| Compound | Space group | Case | measured | Functional | Result |
|---|---|---|---|---|---|
| InGaAl5As7 | Cm | - | - | PBE | lattice constant a 17.86 Å; b 4.099 Å; lattice parameter c 10.04 Å; density 4.113 g/cc; nearest-neighbor distance averaged over all atoms 2.492 Å; conventional unit cell angle β 112.0 deg |
| tungsten(IV) sulfide | - | freestanding sheet | - | PBE | lattice constant a 3.187 Å; nearest-neighbor distance averaged over all atoms 2.420 Å; vertical height h between the lowest and highest atoms 3.143 Å; distance from sulfur to the closest atom in its first coordination shell 2.420 Å; largest S–ligand distance in the first coordination shell 2.420 Å |
| akimotoite (MgSiO3) | R-3 | - | a = 4.722, c = 13.56 Å (ilmenite, hexagonal setting, powder X-ray diffraction), density = 3.795 g/cm³ (ilmenite structure, 298 K) | PBEsol | lattice constant a 4.746 Å; lattice parameter c 13.59 Å; density 3.772 g/cc; nearest-neighbor distance averaged over all atoms 1.817 Å; distance from silicon to the closest atom in its first coordination shell 1.772 Å; largest Si–ligand distance in the first coordination shell 1.831 Å |
| Sc6InAlN8 | P-42m | - | - | PBEsol | lattice constant a 4.817 Å; lattice parameter c 9.561 Å; density 3.918 g/cc; nearest-neighbor distance averaged over all atoms 2.046 Å |
| CoNiO4 | - | freestanding sheet, -1% uniaxial strain along a shortest lattice vector | - | PBEsol | lattice constant a 2.760 Å; b 4.841 Å; nearest-neighbor distance averaged over all atoms 1.850 Å; vertical height h between the lowest and highest atoms 1.871 Å; distance from nickel to the closest atom in its first coordination shell 1.855 Å; largest Ni–ligand distance in the first coordination shell 1.863 Å |
| HfZrNbN3 | P3m1 | +3% uniaxial strain along [0001] | - | PBEsol | lattice constant a 3.132 Å; lattice parameter c 7.995 Å; density 9.896 g/cc; nearest-neighbor distance averaged over all atoms 2.229 Å; distance from nitrogen to the closest atom in its first coordination shell 2.217 Å; largest N–ligand distance in the first coordination shell 2.298 Å |
| MnTi2SnO6 | R3 | - | - | PBEsol | lattice constant a 5.237 Å; lattice parameter c 14.65 Å; density 5.231 g/cc; nearest-neighbor distance averaged over all atoms 1.960 Å; distance from tin to the closest atom in its first coordination shell 2.359 Å; largest Sn–ligand distance in the first coordination shell 2.494 Å |
| HfNbCN | R3m | at 5 GPa | - | PBE | lattice constant a 3.173 Å; lattice parameter c 15.64 Å; density 10.87 g/cc; nearest-neighbor distance averaged over all atoms 2.234 Å; mean Nb-site bond distance (CN = 6) 2.242 Å |
| SnSi4Ge5 | I-4 | -1.6% uniaxial strain along [001] | - | r²SCAN | lattice constant a 8.969 Å; lattice parameter c 5.565 Å; density 4.408 g/cc; nearest-neighbor distance averaged over all atoms 2.418 Å; distance from silicon to the closest atom in its first coordination shell 2.394 Å; largest Si–ligand distance in the first coordination shell 2.415 Å |
| TiTaNb2Co4 | Amm2 | -1.6% uniaxial strain along [001] | - | PBEsol | lattice constant a 4.172 Å; b 6.573 Å; lattice parameter c 7.762 Å; density 10.15 g/cc; nearest-neighbor distance averaged over all atoms 2.527 Å; distance from titanium to the closest atom in its first coordination shell 2.518 Å |
| HfZrTi2O8 | C2/m | -2.25% uniaxial strain along [001] | - | PBE | lattice constant a 9.625 Å; b 6.258 Å; lattice parameter c 4.644 Å; density 5.858 g/cc; nearest-neighbor distance averaged over all atoms 1.996 Å; distance from hafnium to the closest atom in its first coordination shell 2.067 Å |
| InBSb2 | P3m1 | - | - | PBEsol | lattice constant a 4.043 Å; lattice parameter c 7.150 Å; density 6.056 g/cc; nearest-neighbor distance averaged over all atoms 2.429 Å |